DFT results

At the LDA level, an atomically thin sheet of Ge2SSe in #26 (2 monolayers) (remark: doubtful) shows an ionization potential (IP) of 4.83 eV. Measurements on Ge2SSe (alloy, Pnma) find an ionisation energy of 5.6 eV (XPS). According to MACE-MPA-0 (machine-learned potential), V_Te^0 (next to 3 Nb) in NbWTe4 in #187 (pure-element reservoirs, 24-atom supercell) (remark: doubtful: it includes the strain energy of another functional's geometry) has an E_form of 2.39 eV.